Task: estimate the r²SCAN result for chalcopyrite AlCuSe₂ (I4̄2d, #122).
Answer: volume 22 Å³ per atom
Experiment gives it a volume of 21.54 Å³/atom (diffraction).

Task: estimate the r²SCAN+rVV10 result for CrVSbTe3 (Pnma).
Answer: volume 26 Å³ per atom

Q: What does r²SCAN give for tetragonal Fe₅Si₃ (I4₁/amd, #141)?
A: The volume is 10 Å³ per atom.
As measured, Fe5Si3 (P63/mcm) has a volume of 11.58 Å³/atom (diffraction).

Task: estimate the r²SCAN result for SrHfPtAu2 (P21/m).
Answer: volume 22 Å³ per atom

Q: What does r²SCAN give for FeCoGe2 (R-3m)?
A: The volume is 15 Å³ per atom.

Q: What does vdW-DF3-opt2 give for tetragonal Bi₂OS₂ (P4/nmm, #129)?
A: The volume is 22 Å³ per atom.

Task: estimate the r²SCAN+rVV10 result for monoclinic NiSe₅Zr (P2₁/m, #11).
Answer: volume 22 Å³ per atom

Task: estimate the HSE result for orthorhombic BaCuGaP₂ (Imma, #74).
Answer: volume 21 Å³ per atom

Task: estimate the r²SCAN result for monoclinic O₆SeSr₂Zn (P2₁, #4).
Answer: volume 15 Å³ per atom

Q: What does r²SCAN give for monoclinic O₄WZr (P2₁/c, #14)?
A: The volume is 11 Å³ per atom.

Task: estimate the r²SCAN result for orthorhombic Al₄N₅Y (Pmn2₁, #31).
Answer: volume 11 Å³ per atom

Task: estimate the r²SCAN result for orthorhombic Co₂FePd₂Pt (Amm2, #38).
Answer: volume 13 Å³ per atom

Q: What does r²SCAN+rVV10 give for RuIrTaSe6 (C2/m)?
A: The volume is 21 Å³ per atom.

Q: What does r²SCAN+rVV10 give for tetragonal CrSe (P4/nmm, #129)?
A: The volume is 21 Å³ per atom.
Experiment gives CrSe (P63/mmc) a volume of 17.69 Å³/atom (diffraction).

Task: estimate the r²SCAN+rVV10 result for rhombohedral MnRu₂Se₅ (R3m, #160).
Answer: volume 21 Å³ per atom

Q: What does r²SCAN+rVV10 give for rhombohedral CuLi₃SrTe₃ (R3m, #160)?
A: The volume is 25 Å³ per atom.